Computed values

At the r2SCAN level, LiPt2Au9 in P-3m1 shows an enthalpy of formation of -0.12 eV/atom.

According to WC, NiAu3 in P4/mmm has a calculated E_gap of 0.00 eV.

According to revTPSS, ScRhGaAl4 in P4/mmm has a density of states within about 0.2 eV of the Fermi energy of 0.279 states/eV per atom.

According to HSE06+BSE, YTaO4 in I-4m2 (on the lattice of ScTaO4) has an exciton binding energy (lowest direct state) of 0.566 eV, an E_X (lowest bright state) of 4.139 eV and a n at 589 nm including e–h interaction of 2.195.

At the r²SCAN+D3(BJ) level, BiTeBr in P2_1/m (remark: without LO-TO splitting) shows a highest-frequency Γ mode without LO–TO splitting of 157 cm-1. Experimentally, BiTeBr (ambient-pressure layered phase, BiTeI type, P3m1) has a highest zone-centre phonon of 152 cm⁻¹ (single crystal, 300 K, Raman spectroscopy).

According to HSE06, delta-WN in P-6m2 has a frequency of the lowest Γ-point optical mode (negative values denote imaginary frequencies) of 488.4 cm-1.

According to HSE06, IrPt in P4/nmm has a calculated E_gap of 0.00 eV.

At the PET-MAD-S 1.6 (machine-learned potential) level, NbWMoSi6 in Fmm2 shows a frequency of the lowest Γ-point optical mode (negative values denote imaginary frequencies) of 152.4 cm-1.